DFT results

According to r²SCAN+U, FeMnO6SrY (P-1, #2) has a formation energy per atom of -2.70 eV atom⁻¹.
At the r²SCAN+U level, Fe3GaO6 (Pna21) shows a formation energy per atom of -1.81 eV atom⁻¹.
At the r²SCAN+U level, huntite-type B4Fe3O12Y (R32, #155) shows a formation energy per atom of -2.50 eV atom⁻¹.
At the HSE06 level, BeFLiO4S (P-1, #2) shows a formation energy per atom of -2.19 eV atom⁻¹.
According to r²SCAN+rVV10, Al2Mg2Se5 (C2, #5) has a formation energy per atom of -1.20 eV atom⁻¹.
At the r²SCAN+rVV10 level, TlSb4F13 (I-4) shows a formation energy per atom of -2.48 eV atom⁻¹.
At the HSE06 level, Nowotny–Juza LiNZn shows a formation energy per atom of -0.30 eV atom⁻¹. Measurements on it find a formation enthalpy of -137 kJ/mol (powder, high-temperature oxide melt drop solution calorimetry).
At the r²SCAN+D4 level, H2O5Si2Zr (C2, #5) shows a formation energy per atom of -2.35 eV atom⁻¹.
At the r2SCAN level, LaEu3Rh2Si6 (P6/mmm) shows a formation energy per atom of -0.82 eV atom⁻¹.
According to PBE, Mg4OTe3 (P-43m) has a formation energy per atom of -1.14 eV atom⁻¹.
At the r²SCAN+rVV10 level, WOBr3 (P42/mnm) shows a formation energy per atom of -1.09 eV atom⁻¹. In experiments on WOBr3 (phase not stated), the formation enthalpy is -527 kJ/mol (single crystal).
According to r2SCAN, CaMn2O6Y (P21/m, #11) has a formation energy per atom of -2.85 eV atom⁻¹.
According to PBE, Al8CePd4 (I4/mmm, #139) has a formation energy per atom of -0.69 eV atom⁻¹.
At the r²SCAN+rVV10 level, AgCu3TiS4 (P-43m) shows a formation energy per atom of -0.69 eV atom⁻¹.
According to r²SCAN+rVV10, Br2PdRhSe2 (C2/m, #12) has a formation energy per atom of -0.48 eV atom⁻¹.
According to r²SCAN+D4, ordered PBr1.5Cl1.5 (P1, #1) has a formation energy per atom of -0.62 eV atom⁻¹.
At the r2SCAN level, B4MoNp (Cmmm, #65) shows a formation energy per atom of -0.57 eV atom⁻¹.
At the r2SCAN level, AgF2K (I41/amd, #141) shows a formation energy per atom of -2.03 eV atom⁻¹.
At the r²SCAN+rVV10 level, ClRhSe (P-3m1, #164) shows a formation energy per atom of -0.76 eV atom⁻¹.
According to r2SCAN, PtTiZn2 (F-43m, #216) has a formation energy per atom of -0.60 eV atom⁻¹.
At the r2SCAN level, LaLi2O4Sc (I-4m2, #119) shows a formation energy per atom of -2.98 eV atom⁻¹.
According to r2SCAN, O3Sb2 (C2/m, #12) has a formation energy per atom of -1.38 eV atom⁻¹. As measured, O3Sb2 (cubic, Fd-3m) has a formation enthalpy of -711.3 kJ/mol (298 K).
According to r²SCAN+rVV10, CaPb4Te5 (I4/mmm, #139) has a formation energy per atom of -0.77 eV atom⁻¹.
At the r²SCAN+U level, CoGaLu2O6 (P21/c, #14) shows a formation energy per atom of -2.81 eV atom⁻¹.